{"formula": "VTiTa2C4", "sg": "P2/m", "case": "under biaxial strain of -1% in the (010) plane", "xc": "rev-vdW-DF2", "calculated energy gap [eV]": 0.00}
{"formula": "ScRuBi2O6", "sg": "P4/mmm", "case": "under 8 GPa pressure", "xc": "HSEsol", "calculated energy gap [eV]": 0.00}
{"formula": "HfSSe", "sg": "P3m1", "case": "shear strain of +2.25% between the [1-100] and [0001] directions", "xc": "PBE+D3(BJ)", "calculated energy gap [eV]": 0.51}
{"formula": "ordered HfSe1.4Te0.6", "sg": "P3m1", "xc": "PBE+D3(BJ)", "calculated energy gap [eV]": 0.00}
{"formula": "AgCaAs", "sg": "P63/mmc", "case": "constrained to the SrAgAs lattice", "xc": "HSEsol", "calculated energy gap [eV]": 0.00}
{"formula": "HfO2", "sg": "P42/nmc", "xc": "DFT-PBE", "calculated energy gap [eV]": 4.68, "experiment": "HfO2 (monoclinic, P21/c): band gap = 6.0 eV (approximate)"}
{"formula": "Bi2O2Se", "sg": "I4/mmm", "case": "-1.5% [001] uniaxial strain", "xc": "HSEsol", "calculated energy gap [eV]": 0.95}
{"formula": "CsNaCl2", "sg": "R-3m", "case": "+3% biaxial strain in the (0001) plane, other dimensions held", "xc": "GLLB-SC", "calculated energy gap [eV]": 8.94}
{"formula": "MgI2", "sg": "R-3m", "case": "under biaxial strain of -2.4% in the (0001) plane", "xc": "GW (G0W0 from PBE)", "calculated energy gap [eV]": 4.72}
{"formula": "β-NaFeO2-type MgSiN2", "xc": "HSE03", "calculated energy gap [eV]": 5.26, "experiment": "band gap = 5.6 eV (X-ray emission and absorption)"}
{"formula": "1T-ZrSe2", "sg": "P-3m1", "case": "on the lattice of SnSe2", "xc": "PBE+D3(BJ)", "calculated energy gap [eV]": 0.17, "experiment": "unstrained ZrSe2 (P-3m1): band gap = 1.18 eV"}
{"formula": "ordered Mg0.5Zn0.5O", "sg": "Pmn21", "case": "under 5 GPa pressure", "xc": "HSE06@PBE", "calculated energy gap [eV]": 3.79, "experiment": "Mg0.5Zn0.5O (alloy): band gap = 4.5 eV (film)"}
{"formula": "Zn2CdMgO4", "sg": "Amm2", "case": "shear strain of +2.25% between the [001] and [010] directions", "xc": "DFT (LDA)", "calculated energy gap [eV]": 0.61}
{"formula": "SnZnO2", "sg": "P4mm", "xc": "PBE0@PBE", "calculated energy gap [eV]": 3.01}
{"formula": "CoTiF6", "sg": "Fm-3m", "xc": "DFT-HSE06", "remark": "not the ground state; doubtful: the cell's symmetry or starting geometry may have kept it from a lower structure", "calculated energy gap [eV]": 0.00}
{"formula": "NaK3Te2O6", "sg": "P-3", "case": "-3.6% equibiaxial strain in (0001), other strain components zero", "xc": "DFT-HSE06", "calculated energy gap [eV]": 4.73}